Tb-Ni-Cu compound TbNi4Cu in P-6m2, No. 187 by DFT-r2SCAN -> density 9.42 g/cm³, energy above competing phases 2 meV/atom, states at Fermi level 0.80 per eV per atom
La3Pt4Zn4 in Immm by DFT-r2SCAN -> energy of the cheapest swap of two unlike atoms 1.07 eV
NiPt5 in Cmmm by DFT-r2SCAN -> density 19.46 g/cm³, energy above competing phases -3 meV/atom, cohesive energy 5.58 eV/atom, states at Fermi level 1.03 per eV per atom
magnesium tin oxide MgSn2O3 in Pnma, No. 62 by DFT-HSE06 -> theoretical band gap 1.63 eV
La-Ir-Ga compound LaIr2Ga2 in P4/nmm, No. 129 by DFT-r2SCAN -> energy of formation -0.82 eV per atom
Mg8Cd8O15Te in P1, No. 1 by r2SCANh -> net moment 0.00 μB per atom
zincblende mercury(II) sulfide by DFT-r2SCAN -> energy of formation -0.21 eV per atom [experiment: formation enthalpy -53.6 kJ/mol (black, cubic)]
Rh-Pt compound RhPt2 in Immm, No. 71 by DFT-r2SCAN -> bulk modulus 246 GPa
indium gallium sulfide InGaS3 in Cmc2_1, No. 36 by G0W0 with spin-orbit coupling -> theoretical band gap 3.02 eV [experiment: InGaS3 (P61): band gap 2.73 eV (imaging spectroscopic ellipsometry)]
NaCl-type lanthanum monoarsenide by DFT-r2SCAN -> energy of formation -1.84 eV per atom [experiment: formation enthalpy -73 kcal/mol (NaCl structure)]
iron aluminum silicide Fe3AlSi2 in P4/mmm, No. 123, Mg interstitial defect (Mg_i) by DFT-r2SCAN (remark: with one Fe atom pushed out of its site, with the framework broken) -> binding energy of one added Mg atom -5.18 eV
HgZn7Hf8F48 in R-3 by PBE0 -> density 4.79 g/cm³, energy above competing phases 5 meV/atom
ScPdP in Pnma, (210) surface by RPBE (remark: on (210), next to P and Sc) -> barrier to splitting adsorbed N2 in RPBE 2.80 eV, barrier to splitting gaseous N2 in RPBE 2.58 eV, transition-state energy for splitting N2 in RPBE 2.581 eV
tantalum cobalt silicide TaCoSi in Pnma, No. 62 by r2SCAN+rVV10 -> net moment 0.00 μB per atom
Mn-Ni-Ag compound Mn15Ni16Ag in Fm-3m, No. 225 by DFT-r2SCAN -> density 7.78 g/cm³, energy above competing phases 20 meV/atom, cohesive energy 4.19 eV/atom, states at Fermi level 0.40 per eV per atom
Ag2HgSiTe4 in I-4 by derived from a search for surface states (r2SCAN+rVV10) (remark: a learned potential puts a cut that couldn't be used 0.07 J/m² lower) -> share of the crystal's semilocal gap that the face keeps 100 %
AsSe2 in C2, No. 5 by vdW-DF-cx -> density 5.35 g/cm³, energy above competing phases 28 meV/atom
Ag2Al2Se3S in C2, No. 5, Ni replacing Al (NiAl) by r2SCAN, against HSE06's band edges -> defect's acceptor level, above the valence-band top 1.07 eV, defect's deepest level, from the nearer band edge 1.07 eV
lanthanum palladium germanide La3Pd4Ge4 in Immm, No. 71 by DFT-r2SCAN -> volume 21.4 Å³ per atom
DyNi4P3 in P4/mmm by DFT-r2SCAN -> density 7.81 g/cm³, energy above competing phases 22 meV/atom, states at Fermi level 0.56 per eV per atom
InGaSeS in P-3m1, No. 164, (0001) facet by the study of adsorption in HSE06+D4 (starting from r2SCAN's structures) -> adsorption energy of CO by HSE06+D4 -0.11 eV
ordered Hf0.75Ti0.25O2 in I-42m, No. 121, Y replacing Hf (YHf) by the study of a defect (r2SCAN, along one configuration coordinate) -> width of the defect's emission band at half its height, at 300 K 0.66 eV, defect's Huang-Rhys factor 25.4
potassium zirconium oxide K4Zr5O12 in P-3m1, No. 164 by DFT-HSE06 -> theoretical least direct gap 4.64 eV, theoretical band gap with spin-orbit coupling 4.64 eV
Hf2Zn3Al in Pmm2 by DFT-r2SCAN -> bulk modulus 124 GPa
CuGe3S8F48 in C2/m, No. 12 by r2SCAN+rVV10 -> shear modulus 7 GPa, Young's modulus 18 GPa
double perovskite Sr2NiUO6 by r2SCAN+U (remark: the magnetic order is undecided) -> net moment 0.00 μB per atom
Zr2InN in P63/mmc by r2SCAN+rVV10 -> surface energy of the lowest termination of the easiest face 1.72 J/m², work function of the lowest termination of the easiest face 3.76 eV
Ca-Y-Ga compound CaY2Ga6 in P6/mmm, No. 191 by DFT-r2SCAN -> shear modulus 55 GPa, Young's modulus 132 GPa
zirconium tin molybdenum oxide Zr12Sn3MoO32 in I-43m, No. 217 by DFT-r2SCAN -> density 6.37 g/cm³, energy above competing phases 54 meV/atom, cohesive energy 6.87 eV/atom
wurtzite gallium mononitride in P6_3mc, No. 186, Zn interstitial defect (Zn_i) by the study of a defect (r2SCAN, against HSE06's band edges) -> defect's formation energy in mid-gap, under the growth that favours it 4.36 eV, interstitial's formation energy in mid-gap, from its element 4.36 eV
schafarzikite-type NiSb2O4 by DFT-HSE06 -> theoretical least direct gap 3.22 eV, density 5.73 g/cm³, energy above competing phases -22 meV/atom
titanium vanadium carbide Ti3VC4 in Cmmm, No. 65, dilute Se solute by DFT-r2SCAN -> heat of solution of Se on C's site 1.78 eV, heat of solution of Se on C's site at saturation 2.78 eV, change of volume by one atom of Se on C's site 14.4 Å³